Calculated properties

formula  symmetry  case  functional  remark  result  measured
SiGe  Cc  -3% biaxial strain in the (010) plane  PBEsol  -  a 7.627 Å; b-axis length 16.01 Å; lattice parameter c 6.601 Å; mass density 4.066 g/cm^3; average nearest-neighbour interatomic distance 2.346 Å; smallest first-neighbour distance of germanium 2.354 Å  -
Cd2Zn6S5Se3  P3m1  (11-20) in-plane biaxial strain of +1.5%  HSE06@PBE  -  calculated lowest direct band-gap energy E_dir 1.536 eV  -
BaFI  P4/nmm  on the lattice of BaFBr  PBEsol  -  conduction-band effective mass 0.42 m0  -
rocksalt NaF  Fm-3m  -  PBEsol  -  formation energy from the elements -2.70 eV per atom  formation enthalpy = -574 kJ/mol (298 K)
ZrBr2  Fm-3m  -  BLYP  -  density of states within about 0.2 eV of the Fermi energy 2.029 states/eV per atom; Fermi velocity averaged over the Fermi surface 1.614 10⁵ m/s; direction-averaged ω_p 2.692 eV; orientationally averaged ρλ figure of merit 12.31 10⁻¹⁶ Ω m²  -
ScMn6Ge6  P6/mmm  uniaxial [1-100] strain of +3%  PBEsol  -  density of states within about 0.4 eV of the Fermi energy 0.557 states/eV per atom; DOS spin polarization near E_F 3.15 %; largest on-site spin moment 2.065 μB  unstrained ScMn6Ge6 (P6/mmm): ordered moment = 1.94 μB (for Mn, 300 K, neutron powder diffraction)
Zn3O2S  Imm2  -  LDA  -  calculated lowest direct band-gap energy E_dir 0.621 eV  -
PbSiPAs  R3m  at a pressure of 8 GPa  LDA  -  Fermi velocity averaged over the Fermi surface 10.80 10⁵ m/s  -
hcp Co  P63/mmc  -  PBEsol  -  mean atomic volume 10.4 A^3/atom  volume = 11.07 Å³/atom (diffraction)
W3MoO12  Cmmm  -  PET-OMat-S (machine-learned potential)  -  B_0 213 GPa  -
NaCd  Pmmn  uniaxial [100] strain of +2.4%  MACE-MPA-0 (machine-learned potential)  doubtful: it relaxed to a cell whose proportions differ from the given one's by over 8%  mean atomic volume 26.5 A^3/atom  -
AlN  P6_3/mmc  -  PBE  -  calculated band-gap energy 4.73 eV  AlN (2H, P63mc): band gap = 6.2 eV (direct)